Simulation summary

According to RPBE, AgAu (space group P4/mmm) has an electronic density of states near the Fermi level (within about 0.4 eV) of 0.287 states/eV per atom, a VRH shear modulus G of 23.66 GPa, an aggregate Young's modulus Y (VRH) of 65.63 GPa and a mixing energy relative to Ag and Au in the Fm-3m structure of -59.80 meV per atom. According to GGA-PBEsol, the (100) surface of Al3As2Sb (space group Imm2) (8.3 Å film) has an E_vac − E_CBM of 4.3 eV. According to GGA-PBE, TiMo₂ (010) (space group Fmmm) (4.6 Å film) has a mean nearest-neighbour (NN) spacing of 2.559 Å, a separation of the film's two opposite outermost atomic planes of 2.330 Å and a closest atom–atom distance of 2.497 Å. According to MACE-MPA-0 (machine-learned potential), ordered PdGe₀.₅Si₀.₅ (space group Pmc2₁) has a compression modulus of 123 GPa. Experiment gives bulk TlBr (Pm-3m) a smallest direct gap of 3.02 eV. According to PBE0@PBE, NaCl-type TlBr (001) (16.9 Å film) has a calculated minimum vertical band gap of 3.959 eV. According to GGA-PBEsol, the point defect N(O) (next to 1 Ge and 2 Sn) in ordered Sn₀.₅Ge₀.₅O₂ (space group Cmmm) (1 in 16) has a unit cell dimension a of 6.470 Å, a b of 6.584 Å, a cell length c of 3.069 Å, a ⟨dNN⟩ (dopant site, 3-fold coordination) of 2.010 Å and a ΔV_atom/V_atom of 0.940 %. At the PET-MAD-S 1.6 (machine-learned potential) level, hexagonal WN (11-20) (space group P-6m2) (8.5 Å film) shows a surface energy per unit area of 1.9 J/m^2. According to GGA-PBE, CuCrS₂ (11-20) (space group R3m) (5.2 Å film) has a work function of 5.0 eV. At the PET-MAD-S 1.6 (machine-learned potential) level, the (010) surface of Ga5As4Sb (space group Cm) (8.3 Å film) shows a surface energy per unit area of 0.6 J/m^2. At the PET-OMat-S (machine-learned potential) level, AuCuSn₂ (010) (space group Pnnm) (3.6 Å film) shows a surface energy per unit area of 0.5 J/m^2. In experiments on CaAlF5 (C2/c), a = 8.712, b = 6.317, c = 7.349 Å (room-temperature structure refinement, on the paper's own axes). According to GGA-PBE, alpha-CaAlF₅ has a unit cell dimension a of 8.819 Å, a b of 6.413 Å and a cell length c of 7.448 Å. According to MACE-MPA-0 (machine-learned potential), the point defect Hᵢ (q = 0) in Ta₂Nb₃CN₄ (space group Cm) (30-atom cell, from the pure elements) has a defect formation energy of 0.5 eV.